First-principles data

formula, symmetry, case, method, remark, result, measured
Au, Fm-3m, (110) surface, RPBE, -, surface energy 0.6 J/m2, "Au (Fm-3m): mean surface energy 1.41 J/m² (at melting point, in vacuum, zero creep)"
GeLiSbSe₃, "P3m1, trigonal", -, r²SCAN+rVV10, -, net moment 0.0 μB/atom, -
Rb2NiAuO4, Amm2, -, r²SCAN, -, net moment 0.0 μB/atom, -
Ca₇F₄₈Nb₈V, "P1̄, triclinic", -, HSE06, -, theoretical band gap 1.9 eV, -
InS₆Sc₃, "R3, rhombohedral", -, "the study of doping limits (r²SCAN, against HSE06's band edges)", -, n-type doping limit below the conduction-band bottom 0.10 eV; p-type doping limit above the valence-band top 0.70 eV; lower doping limit 0.10 eV, -
N₃O₂Ti₈, "C2/m, monoclinic", (100) facet, r²SCAN, -, work function 4.5 eV, -
BaGa₃Ru, "Pm3̄m, cubic", (210) facet, r²SCAN, -, surface energy 1.1 J/m2, -
InMgZr, "Amm2, orthorhombic", -, r²SCAN, -, density 5.86 g/cm³; energy above competing phases 21 meV/atom; cohesive energy 3.57 eV/atom; states at Fermi level 0.38 per eV per atom, -
Al₃Sc₂, "Fdd2, orthorhombic", (101) facet, r²SCAN+rVV10, -, surface energy 1.6 J/m2, -
Pr2Ti3O8Cl2, Pbcn, -, "the study of doping limits (r²SCAN, against HSE06's band edges)", -, n-type doping limit below the conduction-band bottom -0.18 eV; p-type doping limit above the valence-band top 1.59 eV, -
As₃In₅Se₃, "Cm, monoclinic", -, r²SCAN+rVV10, -, bulk modulus 40 GPa, -
Sc2PdAl, P4/mmm, -, r²SCAN, 64% if the elements aren't told apart, share of the equilibrium shape on its main form of face 50 %, -
In₅Rh₆Ta, "Cmmm, orthorhombic", -, r²SCAN, -, volume 16 Å³/atom, -
Cu₄DyHg, "F4̄3m, cubic", -, r²SCAN, -, shear modulus 53 GPa; Young's modulus 140 GPa, -
Rb2Li2SiO4, P-1, -, r²SCAN, -, energy of formation -2.4 eV/atom, -
ZrTa2C3, C2/m, neutral C vacancy, r²SCAN, -, change of the net moment by a vacancy 0.00 μB, -
Au₃O₆Pb, "R3̄, rhombohedral", -, r²SCAN, -, net moment 0.0 μB/atom, -
BaNO₂Ta, "P4/mmm, tetragonal", -, G₀W₀@r²SCAN, -, theoretical band gap by G0W0 1.56 eV, "BaNO2Ta (Pm-3m): optical gap 1.9 eV (powder, optical absorption edge)"
BeO₂Zn, "Pna2₁, orthorhombic", (320) facet, r²SCAN, -, surface energy 1.3 J/m2, -
In2SbAs, P-4m2, -, r²SCAN+rVV10, -, elongation of the equilibrium shape 1; flatness of the equilibrium shape 1; share of the equilibrium shape on its main form of face 64 %; mean surface energy of the equilibrium shape 0.597 J/m²; formation energy of a 5 nm particle -0.106 eV per atom; sphericity of the equilibrium shape 0.92, -
open-framework Si (Si24), "Cmcm, orthorhombic", substitutional Cr impurity (Cr_Si), "r²SCAN, against HSE06's band edges", -, "defect's acceptor level, above the valence-band top 0.65 eV; defect's deepest level, from the nearer band edge 0.38 eV", -
PbZrO3, Amm2, -, DD-r²SCANH with spin-orbit coupling, -, theoretical band gap 4.0 eV, -
Al₂Ba₃P₄, "Pnma, orthorhombic", -, r²SCAN+rVV10, -, shear modulus 27 GPa; Young's modulus 69 GPa, -
GaO₉V₃, "C2/c, monoclinic", (100) facet, r²SCAN, -, adsorption energy of H on an anion -0.61 eV, -
HfGeTe3, Pnma, (102) surface, r²SCAN+rVV10, -, surface energy 0.2 J/m2, -
N₄Sc₂Zr₃, "P3̄m1, trigonal", -, r²SCAN+rVV10, -, surface energy of the lowest termination of the easiest face 1.70 J/m²; work function of the lowest termination of the easiest face 2.84 eV, -
GeTi₂, "P6₃/mmc, hexagonal", (112̄0) facet, r²SCAN, -, surface energy 1.7 J/m2, -
pyrite-type MgO₂, -, -, r²SCAN, -, theoretical band gap 4.6 eV, "MgO2 (Pa-3): optical gap 4.41 eV (nanostructure, UV-Vis absorption)"
AsPdSe, "P2₁3, cubic", "(100) facet, slab: large", RPBE, -, adsorption energy of C by RPBE 4.25 eV; adsorption energy of CH3 by RPBE 0.67 eV; adsorption energy of C less that of CH3 by RPBE 3.59 eV, -
O₇Sc₂Ti₂, "Fd3̄m, cubic", -, r²SCAN, -, "lowest optical vibration at Γ -122 cm⁻¹; highest vibration at Γ, without the longitudinal shift 836 cm⁻¹", -
O₈SiSn₆, "F4̄3m, cubic", -, G₀W₀@r²SCAN, -, theoretical band gap by G0W0 2.72 eV, -
In3CrO6, Ia-3, -, r²SCAN, -, largest atomic moment 2.49 μB; magnetisation 0.00 T; lead of parallel spins over the best other order -3 meV per magnetic atom, -